Computed values

Within DFT (PBEsol), NaGaSe2 (I-42d) is found to have a ⟨ε∞⟩ of 5.635, a zero-frequency electronic refractive index (directional average) of 2.374 and a refractive index difference ne − no of 0.011.
WV2C2Si (P63/mmc) was studied in hybrid DFT (HSE06) (remark: without LO-TO splitting), where its top zone-centre optical mode equals 700 cm^-1.
TiMoS2Te2 (P3m1) was studied in r2SCAN+D3(BJ), where its cell volume per atom equals 22.3 A^3/atom.
Hf2Ag (I4/mmm) was studied in PET-OMAD-S (machine-learned potential), where its cell volume per atom equals 19.9 A^3/atom.
Ge2TeSe6 (C2/m) (on the lattice of Sn2TeSe6) was studied in rVV10, where its density of states within about 0.2 eV of the Fermi energy equals 0.337 states/eV per atom.
Within PET-OMat-S (machine-learned potential), Mn2PtGe (P4/mmm) is found to have an E_form of -0.25 eV atom⁻¹.
AlSiCN (P3m1) (+1.5% biaxial strain in the (11-20) plane) was studied in DFT (r2SCAN), where its softest optical mode frequency at q = 0 (negative if unstable) equals 255.4 cm^-1, its mean phonon thermal conductivity κph at a temperature of 300 K equals 249.4 W/m·K, its lattice thermal conductivity perpendicular to the c axis at 300 K equals 279.7 W/m·K, its lattice thermal conductivity κL along c at 300 K equals 188.8 W/m·K and its Tr(κL)/3 at 300 K with zero isotopic mass variance equals 256.7 W/m·K.
Ba2LaNbO6 (I4/m) (-1.6% uniaxial strain along [100]) was studied in hybrid DFT (HSE06), where its calculated direct gap Eg,dir equals 4.717 eV, its energy relative to the unstrained structure equals 1.677 meV per atom and its uniaxial stress (+ tensile, − compressive) equals -2.091 GPa.
WO3 (tungstia) (Pbcm) was studied in PET-OMAD-S (machine-learned potential), where its cell volume per atom equals 13.9 A^3/atom. As measured, WO3 (P21/c) has a volume of 13.22 Å³/atom (diffraction).
Within DFT (r2SCAN), K2Na2PbO4 (C2/m) (remark: doubtful) is found to have a directionally averaged hole effective mass (harmonic mean) of 2.302 m0.
Within hybrid DFT (HSE06), stannite CuZn2InS4 (I-42m) (+0.8% uniaxial strain along [110]) is found to have a softest optical mode frequency at q = 0 (negative if unstable) of 82.43 cm^-1.
ordered In0.375Ga0.625P (P3m1) was studied in N12-SX, where its calculated direct gap Eg,dir equals 1.619 eV.